Simulation summary

PET-OMATPES (a learned potential that was trained on r2SCAN), at its own relaxed structure and not DFT's gives CuAl2-type FeGe2 an E_form of 0.13 eV atom⁻¹. r²SCAN gives cotunnite-type SnCl2 an E_form of -1.14 eV atom⁻¹. In the lab, SnCl2 (Pnma) shows a formation enthalpy of -328 kJ/mol (298 K). PBE0 gives fergusonite SmNbO4 an E_form of -3.30 eV atom⁻¹. HSE06+D3 predicts that cubic Nd3Te4 in I-43d has an E_form of -1.76 eV atom⁻¹. revPBE+D3 predicts that chalcopyrite ZnSiAs2 in I-42d has an E_form of -0.12 eV atom⁻¹. Experiment gives ZnSiAs2 (I-42d) a formation enthalpy of -92.9 kJ/mol. B3LYP gives magnetite (Fe3O4) an E_form of -1.78 eV atom⁻¹. Experimentally, it has a formation enthalpy of -1118.4 kJ/mol, or -1.6559 eV/atom (magnetite, 298.15 K). PBEsol gives monoclinic Sr2CaWO6 in P2_1/c an E_form of -2.90 eV atom⁻¹. PBEsol gives orthorhombic MoBr3 in Pmmn an E_form of -0.55 eV atom⁻¹. Measurements on MoBr3 (phase not stated) find a formation enthalpy of -284 kJ/mol, or -0.736 eV/atom (298 K). vdW-DF2 predicts that Bi7O5F11 in C2 has an E_form of -2.25 eV atom⁻¹. r2SCAN-L gives monoclinic TlGaSe2 in C2/c an E_form of -0.68 eV atom⁻¹. PBEsol predicts that Sr2InNbO6 in P21/c has an E_form of -2.70 eV atom⁻¹. r2SCAN+rVV10 gives SrBi2O6 in P-31m an E_form of -1.55 eV atom⁻¹. r2SCAN+D3 gives Ba2EuSbO6 in Fm-3m an E_form of -2.80 eV atom⁻¹. PBE predicts that hexagonal Th7Rh3 in P6_3mc has an E_form of -0.58 eV atom⁻¹. Experimentally, Th7Rh3 (P63mc) has a formation enthalpy of -757.3 kJ/mol (hexagonal, 298 K). RPBE gives orthorhombic ZnSb an E_form of -0.05 eV atom⁻¹. In the lab, it shows a formation enthalpy of -14.6 kJ/mol. SCAN predicts that Pt2Al3 in P-3m1 has an E_form of -1.28 eV atom⁻¹. In the lab, it shows a formation enthalpy of -475 kJ/mol (quoted from the de Boer and Pretorius compilations).